First-principles data

| compound | space group | case | functional | remark | result | experimental value |
|---|---|---|---|---|---|---|
| Sr2TaO3N | Immm, #71 | - | r²SCAN | - | magnetic moment 0.00 μB per atom | - |
| K2Sb4O11 | C2/m | (110) surface, on: anion | r²SCAN | - | adsorption energy of H on an anion -2.31 eV | - |
| Sc2Ge2S5 | P-3m1, #164 | - | HSE | - | calculated band gap 1.30 eV | - |
| Li13Pd10H13 | Pmmm, #47 | - | r²SCAN | - | shear modulus 31 GPa; Young's modulus 77 GPa | - |
| Sc2HfTi2C4 | C2/m | - | r²SCAN | the magnetic order is undecided | largest atomic moment 0.05 μB; magnetisation 0.07 T; size of the spin polarisation at Fermi level 45 % | - |
| NiTeO3 | Pbca, #61 | neutral oxygen vacancy (V_O) | r²SCAN+U | - | change of the net moment by a vacancy 0.00 μB | - |
| Ag3BeAlSi4O12 | Cc | - | HSE | - | formation energy -2.28 eV per atom | - |
| P-phase NaNbO3 | Pbcm, #57 | - | r²SCAN | - | density 4.59 g/cm³; energy above competing phases -50 meV/atom; cohesive energy 5.95 eV/atom | density 4.55 g/cm³ (orthorhombic) |
| Sr3CuO2(O2)2 | P21/c, #14 | - | r²SCAN+U | - | formation energy -2.10 eV per atom | - |
| K6Ir2O9 | Pmmn, #59 | - | r²SCAN | - | magnetic moment 0.00 μB per atom | - |
| NaInS2 | R-3m, #166 | - | r²SCAN | - | formation energy -1.11 eV per atom | - |
| Pt3GaGe5 | P3m1 | - | r²SCAN | - | shear modulus 25 GPa; Young's modulus 72 GPa | - |
| Ca2LaTaO6 | R3, #146 | - | r²SCAN | - | formation energy -3.43 eV per atom | - |
| K3SiS3 | C2/m | - | HSE | - | formation energy -1.25 eV per atom | - |
| Ge6B7As6N7 | P-6 | - | HSE | - | calculated band gap 1.72 eV | - |
| WTe2 | C2/m, #12 | - | r²SCAN+rVV10 | - | volume 26.5 Å³ per atom | - |
| AcAl3 | Cmcm | - | r²SCAN | - | volume 24.2 Å³ per atom | - |
| Ca7In2O10 | P-1, #2 | - | r²SCAN | - | magnetic moment 0.00 μB per atom | - |
| NdAgS2 | R-3m, #166 | - | r²SCAN+rVV10 | - | bulk modulus 70 GPa | - |
| YHO | Pnma | - | r²SCAN | - | density 4.69 g/cm³; energy above competing phases -29 meV/atom; cohesive energy 5.60 eV/atom | - |
| Pb2MnO4 | P42/mbc, #135 | - | r²SCAN | - | volume 15.4 Å³ per atom | Pb2MnO4 (P-421c): volume 14.98 Å³/atom (diffraction) |
| (001)-oriented CsLaIr4Ge2Si2 surface | P4/mmm, #123 | another cut of the same face | r²SCAN | - | surface energy 0.50 J/m² | - |
| K3Zn2As2 | R-3m, #166 | - | a learned potential, on a structure that the potential relaxed and DFT didn't | - | volume by a learned potential, on a structure that it relaxed and DFT didn't 31.32 Å³ per atom; formation energy by a learned potential, on a structure that it relaxed and DFT didn't -0.451 eV per atom; energy above rivals by a learned potential, on a structure that it relaxed and DFT didn't 54 meV per atom | - |
| Hf3B5Bi | P-6m2, #187 | - | GGA-PBEsol | - | formation energy -0.91 eV per atom | - |